Simulation summary

crystal, space group, experimental value, method, atomic volume [Å³ per atom]
Ba5Ga2, "Ibam, orthorhombic", -, DFT (r2SCAN), 42.0
Re3B, "Cmcm, orthorhombic", volume = 12.21 Å³/atom (diffraction), DFT (r2SCAN), 12.3
La4Ga3Sn, Pmm2, -, DFT (r2SCAN), 29.3
MgPd2CuGa2, "P-3m1, trigonal", -, DFT (r2SCAN), 14.5
alpha-Ce2S3, Pnma, volume = 24.27 Å³/atom (diffraction), DFT (r2SCAN), 24.3
Mg4Cu, I4/m, -, DFT (r2SCAN), 19.4
YPtAg2, "I4/mmm, tetragonal", -, DFT (r2SCAN), 18.8
YRhGa4Al, P4/mmm, -, DFT (r2SCAN), 17.9
FrAgHfTe3, "P2_1/m, monoclinic", -, r2SCAN+rVV10, 34.5
Y2In3Sn3, Pmmm, -, DFT (r2SCAN), 25.3
Zr2CoCuSn2, "P3m1, trigonal", -, DFT (r2SCAN), 18.7
C3H3CsN2O3S, "P2_1/c, monoclinic", "volume = 13.60 Å³/atom (298 K, diffraction)", r2SCAN+rVV10, 13.0
Y4SeS3, Pm-3m, -, DFT (r2SCAN), 21.8
RbK2MgBr5, "Immm, orthorhombic", -, r2SCAN+rVV10, 33.5
PrOs2B2, Fddd, -, DFT (r2SCAN), 15.2
La2Y6Sc, "P-6m2, hexagonal", -, DFT (r2SCAN), 33.9
Ca3Pd3Ag, "Cmcm, orthorhombic", -, DFT (r2SCAN), 22.4
FrTl3Br8, "P-3m1, trigonal", -, r2SCAN+rVV10, 49.2
PtAg3, "R-3m, rhombohedral", -, DFT (r2SCAN), 16.5
ScTi5Ir6, "Immm, orthorhombic", -, DFT (r2SCAN), 15.2
Ca2BiPdO6, "P2_1/c, monoclinic", -, DFT (r2SCAN), 12.8
NaLi2Fe(CO3)(PO4), "P2_1, monoclinic", -, r2SCAN+U, 10.7
Y7Ni2Te2, Imm2, -, DFT (r2SCAN), 26.7
La2Zn3Si6, Cmcm, -, DFT (r2SCAN), 19.3